Calculated properties

MgAgAs-type ErPdSb by revPBE+D3 => isotropic modulus of rigidity 51.2 GPa, polycrystalline elastic modulus E 132 GPa, isotropic Poisson's ratio 0.287, single-crystal elastic constant C11 165 GPa, single-crystal elastic constant C12 72.5 GPa, single-crystal elastic constant C13 72.5 GPa; vs observed: Young's modulus 123 GPa (half-Heusler, polycrystal, spark plasma sintered, PEM)
CoPt3 in Pm-3m by revPBE+D3 => isotropic modulus of rigidity 113 GPa, polycrystalline elastic modulus E 297 GPa, isotropic Poisson's ratio 0.314, single-crystal elastic constant C11 374 GPa, single-crystal elastic constant C12 211 GPa, single-crystal elastic constant C13 211 GPa; vs observed: C11 297 GPa (L12 ordered (Cu3Au type), single crystal, 300 K, inelastic neutron scattering)
gamma-CuBr in F-43m by r2SCAN0 => isotropic modulus of rigidity 11.1 GPa, polycrystalline elastic modulus E 30.8 GPa, isotropic Poisson's ratio 0.387, single-crystal elastic constant C11 53.5 GPa, single-crystal elastic constant C12 41.3 GPa, single-crystal elastic constant C13 41.3 GPa; vs observed: C11 43.5 GPa, C12 34.9 GPa
YbTe (ytterbium telluride) in Fm3̄m by LAK => isotropic modulus of rigidity 29.8 GPa, polycrystalline elastic modulus E 71.6 GPa, isotropic Poisson's ratio 0.202, single-crystal elastic constant C11 99.2 GPa, single-crystal elastic constant C12 10.5 GPa, single-crystal elastic constant C13 10.5 GPa
Ca₂N (dicalcium nitride) in R3̄m by SCAN => isotropic modulus of rigidity 16.2 GPa, polycrystalline elastic modulus E 42.4 GPa, isotropic Poisson's ratio 0.307, single-crystal elastic constant C11 109 GPa, single-crystal elastic constant C12 29.7 GPa, single-crystal elastic constant C13 5.5 GPa
hP12-tungsten diboride in P6₃/mmc by HSE06+D3 => isotropic modulus of rigidity 270 GPa, polycrystalline elastic modulus E 650 GPa, isotropic Poisson's ratio 0.205, single-crystal elastic constant C11 684 GPa, single-crystal elastic constant C12 159 GPa, single-crystal elastic constant C13 206 GPa
NaCl-type sodium bromide by r2SCAN0 => isotropic modulus of rigidity 13.6 GPa, polycrystalline elastic modulus E 33.9 GPa, isotropic Poisson's ratio 0.246, single-crystal elastic constant C11 47.0 GPa, single-crystal elastic constant C12 9.8 GPa, single-crystal elastic constant C13 9.8 GPa; vs observed: shear modulus 12 GPa (polycrystal, 298 K), Young's modulus 28 GPa (cubic, 293 K, polycrystal average from single-crystal data), Poisson's ratio 0.26, C11 40.12 GPa (NaCl structure, single crystal, 298 K, adiabatic, ultrasonic), C12 10.01 GPa (cubic, single crystal, 300 K)
bismuthinite (bismuth sulfide) by r2SCANh => isotropic modulus of rigidity 14.0 GPa, polycrystalline elastic modulus E 36.0 GPa, isotropic Poisson's ratio 0.287, single-crystal elastic constant C11 29.7 GPa, single-crystal elastic constant C12 15.9 GPa, single-crystal elastic constant C13 13.5 GPa; vs observed: Young's modulus 41.5 GPa